Li2PdP2O7 (Imma): calculated and measured properties

Volume
- calculated, PET-OMat-S (machine-learned potential): 13.05 Å³/atom
- calculated, r2SCAN: 12.45 Å³/atom
- calculated, PBE: 13.04 Å³/atom
- calculated, r2SCAN+rVV10: 12.03 Å³/atom
- calculated, HSE06: 12.78 Å³/atom
- calculated, PET-OMAD-S (machine-learned potential): 12.6 Å³/atom
- calculated, PBE+U: 12.9 Å³/atom
- measured: 11.42 Å³/atom (diffraction)